{"formula": "NbW", "sg": "Cmmm", "case": "on the lattice of WMo", "xc": "PBEsol", "electronic density of states near the Fermi level (within about 0.2 eV) [states/eV per atom]": 0.516, "avg. Fermi velocity vF [10⁵ m/s]": 8.719}
{"formula": "Co2As", "sg": "P4/nmm", "xc": "r2SCAN", "electronic density of states near the Fermi level (within about 0.2 eV) [states/eV per atom]": 0.662, "spin polarization near the Fermi level [%]": -60.39, "largest local spin magnetic moment μ_spin [Bohr magnetons]": 1.409}
{"formula": "CrMo2VN4", "sg": "P-3m1", "xc": "LDA", "electronic density of states near the Fermi level (within about 0.2 eV) [states/eV per atom]": 0.499}
{"formula": "delta-NbN", "xc": "PBE", "electronic density of states near the Fermi level (within about 0.2 eV) [states/eV per atom]": 0.464, "avg. Fermi velocity vF [10⁵ m/s]": 8.360, "G_Hill [GPa]": 131.5, "Young's modulus E in the Hill approximation [GPa]": 345.4, "total energy with respect to the WC structure type [meV per atom]": 173.9, "polycrystalline Poisson's ratio ν (Hill average)": 0.314, "experiment": "shear modulus = 165 GPa (Voigt average of elastic constants measured by neutron scattering), Young's modulus = 360 GPa (cubic, 298 K), Poisson's ratio = 0.26 (sound velocity)"}
{"formula": "NbHfCN", "sg": "P4/mmm", "case": "on the lattice of TiNbCN", "xc": "rev-vdW-DF2", "electronic density of states near the Fermi level (within about 0.2 eV) [states/eV per atom]": 0.310, "avg. Fermi velocity vF [10⁵ m/s]": 8.862}
{"formula": "Ta6PtAl", "sg": "Pm-3", "xc": "PBE", "electronic density of states near the Fermi level (within about 0.2 eV) [states/eV per atom]": 1.151}
{"formula": "CoIrMo2", "sg": "P3m1", "case": "+1% biaxial strain in the (0001) plane", "xc": "LDA", "electronic density of states near the Fermi level (within about 0.2 eV) [states/eV per atom]": 1.015, "avg. Fermi velocity vF [10⁵ m/s]": 3.370, "spin polarization near the Fermi level [%]": -18.40, "largest local spin magnetic moment μ_spin [Bohr magnetons]": 0.686}
{"formula": "Ir", "xc": "LDA", "electronic density of states near the Fermi level (within about 0.2 eV) [states/eV per atom]": 0.860, "avg. Fermi velocity vF [10⁵ m/s]": 8.334, "G_Hill [GPa]": 253.2, "Young's modulus E in the Hill approximation [GPa]": 628.8, "single-crystal elastic constant C11 [GPa]": 672.6, "single-crystal elastic constant C12 [GPa]": 273.0, "experiment": "shear modulus = 210 GPa (fcc, 298 K, annealed), Young's modulus = 528 GPa, C11 = 580 GPa (fcc, 298 K), C12 = 252 GPa (0 K)"}
{"formula": "Cu4AuY", "sg": "F-43m", "case": "+1.5% biaxial strain in the (001) plane", "xc": "PBE", "electronic density of states near the Fermi level (within about 0.2 eV) [states/eV per atom]": 0.554, "elastic strain energy [meV per atom]": 2.524, "average of the two in-plane principal stresses (tension taken as positive) [GPa]": 2.049}
{"formula": "Li4NbO4", "sg": "I4/m", "xc": "r2SCAN", "electronic density of states near the Fermi level (within about 0.2 eV) [states/eV per atom]": 0.030}
{"formula": "NiCu5Al2", "sg": "R-3m", "case": "-2% biaxial strain in the (11-20) plane", "xc": "PBEsol", "electronic density of states near the Fermi level (within about 0.2 eV) [states/eV per atom]": 0.306, "average of the two in-plane principal stresses (tension taken as positive) [GPa]": -6.952}
{"formula": "ZrHfSiGe", "sg": "Pmmm", "case": "on the lattice of ZrTiSiGe", "xc": "PBE", "electronic density of states near the Fermi level (within about 0.2 eV) [states/eV per atom]": 0.406, "avg. Fermi velocity vF [10⁵ m/s]": 4.541}